Sr3Cu2O5 in Immm, N substituting for O (site 2 of 3), 1 in 25 / DFT (r2SCAN) / a-axis lattice constant 3.500 Å / unit-cell edge length b 3.928 Å / c lattice constant 20.34 Å / mean distance between the dopant and the closest atom 1.872 Å / volume change per atom 0.288 %
Cd2HfSnO6 in R3 / DFT (r2SCAN) / a-axis lattice constant 5.535 Å / c lattice constant 14.21 Å
Co4Cu in I4/m / DFT (r2SCAN) / a-axis lattice constant 5.534 Å / c lattice constant 3.563 Å / density 9.108 g cm⁻³ / nearest-neighbor distance averaged over all atoms 2.455 Å / minimum atomic pair distance r_min 2.446 Å
Gd2O3 (gadolinium(III) oxide) in Ia-3, No. 206, vanadium-on-gadolinium substitution (site 2 of 2), 1 out of 16 / DFT (PBEsol) / a-axis lattice constant 10.63 Å / mean distance between the dopant and its 6 nearest neighbours 2.115 Å / volume change per atom -2.381 %
2H-tungsten(IV) selenide / r2SCAN+D3(BJ) / a-axis lattice constant 3.299 Å / c lattice constant 13.08 Å [experiment: a = 3.29, c = 12.95 Å (hexagonal)]
Cu3YMg3 in P63/m, No. 176 / DFT (r2SCAN) / a-axis lattice constant 8.213 Å / c lattice constant 4.428 Å / density 4.525 g cm⁻³ / nearest-neighbor distance averaged over all atoms 2.646 Å / minimum atomic pair distance r_min 2.593 Å
AgAuMgSr in R3m, No. 160, hafnium-on-strontium substitution (HfSr), 1 out of 13 / DFT (r2SCAN) / a-axis lattice constant 4.706 Å / c lattice constant 15.32 Å / mean distance between the dopant and its 14 nearest neighbours 3.176 Å / volume change per atom -3.596 %
Bi2Ge3O9 in P63/m, No. 176, niobium-on-germanium substitution (NbGe), 1 out of 6 / r2SCAN+D3(BJ) / a-axis lattice constant 7.077 Å / c lattice constant 9.955 Å / mean distance between the dopant and its 4 nearest neighbours 1.866 Å / volume change per atom 3.986 %
CrScNa2O4 in P2/m, No. 10 / DFT (r2SCAN) / a-axis lattice constant 5.281 Å / unit-cell edge length b 3.076 Å / c lattice constant 5.646 Å
Pt3AuSb8 in R-3 / DFT (r2SCAN) / a-axis lattice constant 9.272 Å / c lattice constant 11.38 Å
Hf5Pd in P2/m / DFT (r2SCAN) / a-axis lattice constant 4.908 Å / unit-cell edge length b 3.330 Å / c lattice constant 7.960 Å / density 13.40 g cm⁻³ / nearest-neighbor distance averaged over all atoms 2.891 Å / avg. distance from Pd to its 8 NNs 2.876 Å
Pt3Yb in Pm-3m, No. 221 / DFT (r2SCAN) (remark: doubtful) / a-axis lattice constant 4.071 Å / nearest-neighbor distance averaged over all atoms 2.878 Å / avg. distance from Pt to its 12 NNs 2.878 Å [experiment: a = 4.035 Å (X-ray powder diffraction)]
TiSn3S8 in R-3m, N substituting for S (next to 2 Sn and 1 Ti), 1 in 16 / DFT (r2SCAN) / a-axis lattice constant 7.344 Å / c lattice constant 17.10 Å / mean distance between the dopant and its 3 nearest neighbours 2.052 Å / volume change per atom -2.548 %
Zn10Cu2Zr in P-1, No. 2, magnesium-on-zinc substitution (MgZn) (10-fold site), 1 out of 20 / DFT (r2SCAN) / a-axis lattice constant 5.023 Å / unit-cell edge length b 6.558 Å / c lattice constant 6.636 Å / mean distance between the dopant and its 10 nearest neighbours 2.633 Å / volume change per atom 1.702 %
TiMo3S2Te6 in Pm, Fe substituting for Mo (next to 2 S and 4 Te), 1 in 6 / rVV10 / a-axis lattice constant 6.148 Å / unit-cell edge length b 3.540 Å / c lattice constant 13.85 Å / mean distance between the dopant and its 6 nearest neighbours 2.600 Å / volume change per atom -0.217 %
Ni8LaCa3 in R3m, No. 160 / DFT (r2SCAN) / a-axis lattice constant 5.067 Å / c lattice constant 24.84 Å / density 6.573 g cm⁻³ / nearest-neighbor distance averaged over all atoms 2.660 Å / avg. distance from Ca to its 16 NNs 3.001 Å
magnesiocoulsonite (V2MgO4), rhenium-on-magnesium substitution (Re(Mg)), 1 out of 4 / DFT (r2SCAN) (remark: not the ground state) / a-axis lattice constant 8.452 Å / mean distance between the dopant and its 4 nearest neighbours 1.967 Å / volume change per atom 1.938 %
HfSi2 (hafnium disilicide) in C2/c, No. 15, gadolinium-on-hafnium substitution (GdHf), 1 out of 10 / DFT (PBEsol) / a-axis lattice constant 3.675 Å / unit-cell edge length b 14.52 Å / c lattice constant 3.639 Å / mean distance between the dopant and its 10 nearest neighbours 2.827 Å / volume change per atom 1.943 %
TiZrBa2N4 in P4mm, No. 99, carbon-on-nitrogen substitution (CN) (next to 1 Zr), 1 out of 16 / DFT (r2SCAN) / a-axis lattice constant 4.064 Å / c lattice constant 8.376 Å / mean distance between the dopant and the closest atom 2.162 Å / volume change per atom 1.011 %
YZrBi in I4/mmm / DFT (r2SCAN) / a-axis lattice constant 4.334 Å / c lattice constant 16.98 Å / density 8.107 g cm⁻³ / nearest-neighbor distance averaged over all atoms 3.117 Å / minimum atomic pair distance r_min 3.064 Å
ZnS in P3m1, Si substituting for S (site 6 of 8), 1 in 24 / DFT (r2SCAN) / a-axis lattice constant 3.802 Å / c lattice constant 25.16 Å / mean distance between the dopant and its 4 nearest neighbours 2.426 Å / volume change per atom 0.748 %
Ru3Ta in P63/mmc, No. 194 / DFT (r2SCAN) / a-axis lattice constant 5.556 Å / c lattice constant 4.348 Å
Hf4SeS in P-6m2, P substituting for S, 1 in 4 / DFT (r2SCAN) / a-axis lattice constant 3.422 Å / c lattice constant 11.96 Å / mean distance between the dopant and its 6 nearest neighbours 2.631 Å / volume change per atom 0.529 %
BiLaRb2S4 in P2/m, No. 10, strontium-on-lanthanum substitution (SrLa), 1 out of 4 / DFT (r2SCAN) / a-axis lattice constant 7.329 Å / unit-cell edge length b 4.245 Å / c lattice constant 8.064 Å / mean distance between the dopant and its 6 nearest neighbours 2.981 Å / volume change per atom 0.031 %